Calculated properties

At the GFN1-xTB (tight binding) level, InGa2AlAs4 [P-4m2] shows a min. optical phonon freq. at Γ (imag. as negative) of 31.51 cm-1.

At the PET-OMAD-S (machine-learned potential) level, ordered In0.5Ga0.5P [R3m] (constrained to the InGaAs2 lattice) shows a min. optical phonon freq. at Γ (imag. as negative) of 66.75 cm-1.

At the GGA-PBEsol level, CuAlC2O6 [R-3] (+0.75% biaxial strain in the (0001) plane) shows a min. optical phonon freq. at Γ (imag. as negative) of 91.01 cm-1.

At the GGA-PBEsol level, CuPt-ordered In0.5Al0.5P [R3m] (under 1 GPa pressure) shows a min. optical phonon freq. at Γ (imag. as negative) of 73.49 cm-1.

According to PET-OMat-S (machine-learned potential), intermetallic Li2Zn [P6/mmm] has a min. optical phonon freq. at Γ (imag. as negative) of 29.83 cm-1.

At the GGA-PBEsol level, anti-CdCl2-type Cs2O (-2.25% isotropic strain within the (0001) plane) shows a min. optical phonon freq. at Γ (imag. as negative) of 50.76 cm-1.

According to PET-OMat-S (machine-learned potential), an ultrathin sheet of lithium bromide LiBr (in-plane strain: +0.8%, biaxial) has a min. optical phonon freq. at Γ (imag. as negative) of 63.00 cm-1.

According to DFT-LDA, C8PbSi7 [P3m1] has a min. optical phonon freq. at Γ (imag. as negative) of 60.12 cm-1.

At the DFT-LDA level, intermetallic Na2Zn [I4/mcm] (remark: doubtful: it relaxed to a cell whose proportions differ from the given one's by over 8%) shows a min. optical phonon freq. at Γ (imag. as negative) of 80.59 cm-1.

At the RPBE level, Hg2Zn2S3Se [P3m1] shows a min. optical phonon freq. at Γ (imag. as negative) of 16.30 cm-1.

At the DFT-LDA level, alpha-GaN (under 10 GPa pressure) shows a min. optical phonon freq. at Γ (imag. as negative) of 131.9 cm-1.

According to MACE-MPA-0 (machine-learned potential), the iron nickel oxide Fe3Ni3O8 [Imm2] has a min. optical phonon freq. at Γ (imag. as negative) of 139.7 cm-1.

At the SevenNet-l3i5 (machine-learned potential) level, intermetallic CoNi3Sn8 [P4/mmm] shows a min. optical phonon freq. at Γ (imag. as negative) of 30.07 cm-1.

At the PET-OMat-S+D3(BJ) (machine-learned potential) level, Sb2Te3 [R-3m] (+2% (0001) biaxial strain, out-of-plane dimension fixed) shows a min. optical phonon freq. at Γ (imag. as negative) of 47.79 cm-1.

At the GGA-PBEsol level, double perovskite Ba2NbO6Sc [Fm-3m] shows a min. optical phonon freq. at Γ (imag. as negative) of 85.48 cm-1, a one-third of the trace of the high-frequency dielectric tensor of 5.252, a mean long-wavelength refractive index of 2.292 and a birefringence (ne − no) of 0.000.

According to PBE+D3(BJ), ordered Hf0.5Zr0.5S2 [P-3m1] (uniaxial strain ∥ [1-100]: -1.6%) has a min. optical phonon freq. at Γ (imag. as negative) of 29.79 cm-1, a one-third of the trace of the high-frequency dielectric tensor of 9.854 and a mean long-wavelength refractive index of 3.139.

According to GGA-PBE, a sheet of In2SeS has a min. optical phonon freq. at Γ (imag. as negative) of 39.81 cm-1.

At the r²SCAN level, Al2NP [R3m] (uniaxial strain ∥ [1-100]: +1.6%) shows a min. optical phonon freq. at Γ (imag. as negative) of 162.1 cm-1.

According to GGA-PBE, the magnesium oxide MgO [Fm-3m] (+2% isotropic strain within the (001) plane) has a min. optical phonon freq. at Γ (imag. as negative) of 305.0 cm-1, a one-third of the trace of the high-frequency dielectric tensor of 3.275, a mean long-wavelength refractive index of 1.810 and a birefringence (ne − no) of -0.022. In experiments on unstrained MgO (Fm-3m), the refractive index is 1.7 (at 2200 nm, 298 K). In experiments on unstrained MgO (rocksalt, Fm-3m), the electronic permittivity is 2.95 (single crystal, 295 K, infrared reflectance).

According to MACE-MPA-0 (machine-learned potential), intermetallic CoPt2Ni [Pmm2] has a min. optical phonon freq. at Γ (imag. as negative) of 91.23 cm-1.

At the SevenNet-l3i5 (machine-learned potential) level, CGeSe4 [C2] shows a min. optical phonon freq. at Γ (imag. as negative) of -92.99 cm-1.

At the Tersoff (force field) level, GeSi5 [Imm2] (under 4 GPa pressure) shows a min. optical phonon freq. at Γ (imag. as negative) of 168.2 cm-1.

At the GGA-PBE level, PbSeTeZn [P3m1] shows a min. optical phonon freq. at Γ (imag. as negative) of 14.00 cm-1.

According to EAM (force field), L12 FeNi3 [Pm-3m] has a min. optical phonon freq. at Γ (imag. as negative) of 209.2 cm-1.